Simulation summary

molybdenum monocarbide (Fm3̄m, No. 225), in the unit cell of VC | AM05 (remark: doubtful) | mean Fermi speed: 7.271 10⁵ m/s
Bi₂TeSe (R3̄m, No. 166) | DFT (PBE) (remark: doubtful) | mean Fermi speed: 9.718 10⁵ m/s
FeCoPtNi (Pmmm) | RPBE (remark: doubtful) | mean Fermi speed: 3.841 10⁵ m/s
FePd₃ (P4/mmm, No. 123), in the unit cell of FeCo₃ | DFT (PBEsol) | mean Fermi speed: 4.128 10⁵ m/s | electron spin polarization in an energy window around EF: 23.12 % | largest atomic spin magnetic moment: 2.259 μB | direction-averaged Drude plasma frequency: 8.165 eV | Drude ħω_p (ab-plane component): 8.680 eV | Drude plasma frequency for light polarized along c: 7.024 eV [experimental value: unstrained FePd3 (ordered AuCu3 type, Pm-3m): ordered moment 2.73 μB (for Fe)]
L12 Ni₃Ge | r2SCAN meta-GGA | mean Fermi speed: 1.689 10⁵ m/s
barium monosilicide (Cmcm, No. 63), in the unit cell of BaGe | DFT-LDA (remark: doubtful) | mean Fermi speed: 2.779 10⁵ m/s
hcp rhodium, -1% uniaxial strain parallel to [0001] | r2SCAN meta-GGA (remark: doubtful) | mean Fermi speed: 3.863 10⁵ m/s | energy difference ΔE with respect to the unstrained lattice: 1.103 meV per atom
theta-CuGa₂ (P4/mmm, No. 123), ε_biax = +3% in the (001) plane | DFT-LDA (remark: doubtful) | mean Fermi speed: 10.68 10⁵ m/s | energy difference ΔE with respect to the unstrained lattice: 11.02 meV per atom
AgCu₂In (P3m1, No. 156) | DFT (PBE) | mean Fermi speed: 9.281 10⁵ m/s
strontium cyanamide (R3̄m, No. 166) | DFT-LDA | mean Fermi speed: 3.585 10⁵ m/s
dhcp gold, uniaxial [0001] strain of +1.5%, laterally clamped | TPSS | mean Fermi speed: 13.15 10⁵ m/s
Mg₃Sn (Pm3̄m, No. 221) | DFT (PBE) (remark: doubtful) | mean Fermi speed: 9.648 10⁵ m/s
Li₂LaGa (Fm3̄m, No. 225) | WC | mean Fermi speed: 3.555 10⁵ m/s
FeNi (Pm3̄m, No. 221) | DFT (PBE) (remark: doubtful) | mean Fermi speed: 2.457 10⁵ m/s
trinickel silicide (Pm3̄m, No. 221) | r2SCAN meta-GGA | mean Fermi speed: 1.712 10⁵ m/s
PdAgCuBi (P3m1), on the lattice of PdAgCuIn | DFT (PBE) (remark: doubtful) | mean Fermi speed: 7.866 10⁵ m/s
CdFeOS (R3m), -0.5% uniaxial strain along [0001] | optB88-vdW | mean Fermi speed: 1.801 10⁵ m/s | electron spin polarization in an energy window around EF: -56.90 % | largest atomic spin magnetic moment: 3.328 μB
HfTiN₂ (P6̄m2, No. 187) | r2SCAN+SOC (remark: doubtful) | mean Fermi speed: 4.110 10⁵ m/s
CoNiSnSi (P4mm, No. 99) | AM05 | mean Fermi speed: 3.296 10⁵ m/s
Nb₂CN (P4/mmm, No. 123), +3% shear deformation between [001] and [110] | r2SCAN+rVV10 | mean Fermi speed: 7.951 10⁵ m/s
NiNbMo2 (Fm-3m) | DFT (PBEsol) (remark: doubtful) | mean Fermi speed: 2.128 10⁵ m/s
TaNbP2 (Pmm2), +5.4% shear strain between [001] and [010] | DFT (PBEsol) (remark: doubtful) | mean Fermi speed: 3.260 10⁵ m/s
RuSi₂ (Fm3̄m, No. 225) | DFT (PBE) (remark: doubtful) | mean Fermi speed: 5.597 10⁵ m/s
HfTiGe2 (Cmmm) | DFT-LDA (remark: doubtful) | mean Fermi speed: 3.935 10⁵ m/s
protactinium nitride (P6₃/mmc, No. 194) | revTPSS (remark: doubtful) | mean Fermi speed: 3.109 10⁵ m/s
BaZrO2 (R3m), -2% uniaxial strain along [0001] | DFT (PBE) | mean Fermi speed: 1.801 10⁵ m/s | energy difference ΔE with respect to the unstrained lattice: 2.355 meV per atom | applied uniaxial stress (σ > 0 for tension): -1.598 GPa
L12 PdCu₃, in the unit cell of AuCu₃ | DFT (PBEsol) (remark: doubtful) | mean Fermi speed: 6.205 10⁵ m/s
AgAl₃ (P4/mmm, No. 123), ε_biax = -1% in the (001) plane | DFT-LDA (remark: doubtful) | mean Fermi speed: 9.819 10⁵ m/s
PdMg (P4/mmm, No. 123) | DFT (PBE) (remark: doubtful) | mean Fermi speed: 6.965 10⁵ m/s
NbAs2 (I4/mmm) | vdW-DF-C09 (remark: doubtful) | mean Fermi speed: 8.018 10⁵ m/s
CuAsTe₂ (R3̄m, No. 166) | WC (remark: doubtful) | mean Fermi speed: 7.973 10⁵ m/s
HfZrN₂ (P6̄m2, No. 187) | DFT-LDA (remark: doubtful) | mean Fermi speed: 4.680 10⁵ m/s